Computed values

Formula	Symmetry	Method	Result	lab value
Rh<sub>2</sub>Lu Laves phase	-	OFR2	lattice constant a 7.382 Å	a = 7.412 Å (C15 Cu2Mg type)
Bi<sub>2</sub>Mg<sub>2</sub>Ca	P-3m1	PBE0	lattice constant a 4.754 Å; lattice constant c 7.697 Å	a = 4.724 Å (trigonal CaAl2Si2-type, 300 K, powder XRD)
c-zirconium(IV) nitride	-	r2SCAN meta-GGA	lattice constant a 6.776 Å	a = 6.74 Å (powder)
trirutile-type nickel tantalate	-	B3LYP	lattice constant a 4.769 Å; lattice constant c 9.176 Å	a = 4.716, c = 9.116 Å (50 K, neutron powder diffraction)
Pb2O3	P21/c	LAK	lattice constant a 7.713 Å; lattice constant b 5.771 Å; lattice constant c 7.994 Å; cell angle β 112.94 degrees	-
CeRu2Si2	I4/mmm	r2SCAN meta-GGA	lattice constant a 4.202 Å; lattice constant c 9.716 Å	a = 4.197, c = 9.797 Å (body-centred tetragonal ThCr2Si2 type, diffraction)
La<sub>5</sub>Si<sub>3</sub>	I4/mcm	SCAN	lattice constant a 8.010 Å; lattice constant c 14.020 Å	a = 7.95 Å
galena (lead sulfide)	-	revPBE+D3	lattice constant a 5.916 Å	a = 5.95 Å (rock salt)
hafnium indium carbide MAX phase	-	optB88-vdW	lattice constant a 3.324 Å; lattice constant c 14.793 Å	a = 3.3, c = 14.73 Å (MAX phase)
B2 thallium bromide	-	r2SCAN0	lattice constant a 3.998 Å	a = 3.97 Å (CsCl type, 298 K)
CsSmGeSe4	P212121	PBE+D3	lattice constant a 6.701 Å; lattice constant b 7.045 Å; lattice constant c 18.297 Å	a = 6.707, b = 7.067, c = 18.334 Å (298 K, diffraction, on the paper's own axes)
B1 hafnium nitride	-	HSEsol	lattice constant a 4.491 Å	a = 4.52 Å (experimental value quoted from Structure Reports)
calcite-type manganese carbonate	-	SCAN	lattice constant a 4.759 Å; lattice constant c 15.500 Å	a = 4.775, c = 15.648 Å (single crystal, single-crystal X-ray diffraction)
chalcopyrite manganese germanium diarsenide	-	vdW-DF2	lattice constant a 5.975 Å; lattice constant c 11.613 Å	-
Th<sub>2</sub>Cu<sub>3</sub>K<sub>3</sub>S<sub>7</sub>	Cmcm	r2SCAN+D4	lattice constant a 4.041 Å; lattice constant b 14.015 Å; lattice constant c 24.624 Å	-
B2 RuTi	Pm-3m	r2SCAN+rVV10	lattice constant a 3.058 Å	a = 3.067 Å (B2)
B2 AgMg	-	r2SCAN meta-GGA	lattice constant a 3.304 Å	a = 3.287 Å (CsCl type (B2))
gold monoselenide	C2/m	r2SCAN+rVV10	lattice constant a 8.332 Å; lattice constant b 3.685 Å; lattice constant c 6.345 Å; cell angle β 105.82 degrees	a = 8.355, b = 3.663, c = 6.262 Å (X-ray diffraction, on the paper's own axes)
SnNiCu<sub>2</sub>	Fm-3m	vdW-DF2	lattice constant a 6.302 Å	a = 5.964 Å (diffraction)
Heusler AlNbNi<sub>2</sub>	-	r2SCAN+rVV10	lattice constant a 5.934 Å	a = 5.969 Å (experimental value quoted from Waki et al.)
Bi<sub>2</sub>Cs<sub>3</sub>I<sub>6</sub>Cl<sub>3</sub>	P-3m1	r2SCANh	lattice constant a 8.335 Å; lattice constant c 10.092 Å	a = 8.244, c = 10.034 Å (trigonal layered <111> halide perovskite, 300 K, synchrotron powder XRD refinement)
cobalt triantimonide skutterudite	-	MS2	lattice constant a 9.018 Å	a = 9.039 Å (skutterudite, 298 K)
zinc gallate spinel	-	optB88-vdW	lattice constant a 8.421 Å	a = 8.37 Å (spinel)
CdCs<sub>2</sub>Ge<sub>3</sub>Se<sub>8</sub>	P2<sub>1</sub>2<sub>1</sub>2<sub>1</sub>	r2SCAN+rVV10	lattice constant a 7.716 Å; lattice constant b 12.597 Å; lattice constant c 17.847 Å	a = 7.705, b = 12.682, c = 17.821 Å (293 K, diffraction, on the paper's own axes)